Simulation summary

At the PBE level, GaAlAs$_{2}$ (No. 156) (biaxially strained by +4.5% in the (0001) plane) shows an energy relative to the unstrained structure of 40.99 meV per atom and a mean in-plane stress σ$_{∥}$ (positive = tensile) of 5.682 GPa. At the PBEsol level, MgCdTe$_{2}$ (No. 160) (+1.5% biaxial strain parallel to (0001), zero out-of-plane strain) shows a conduction-band effective mass of 0.10 m₀. According to PET-OMAD-S+D3(BJ) (machine-learned potential), Al$_{2}$SbBr (No. 8) has a softest optical mode frequency at q = 0 (negative if unstable) of -28.93 cm-1. At the PBEsol level, cubic spinel germanium nitride shows a cell length a of 8.232 Å, a crystallographic density D$_{x}$ of 6.523 g/cc and an average nearest-neighbor distance of 1.925 Å. In the lab, it shows a = 8.213 Å (powder, X-ray diffraction) and a density of 6.57 g/cm³ (γ, spinel). According to r2SCAN, a sheet of BiSbTe3 has an EA of 4.20 eV. According to PBEsol, AlCu (No. 123) (-1.5% strain applied along the [110] axis) has a softest optical mode frequency at q = 0 (negative if unstable) of 220.1 cm-1. At the PBE level, a nanosheet of CaPb$_{3}$I$_{8}$ (biaxial in-plane strain ε = +1.5%) shows a VBM depth below vacuum of 6.53 eV. At the PBE level, Ni$_{2}$SiGe$_{2}$ (No. 194) shows a net spin moment of 0.00 Bohr magnetons per atom.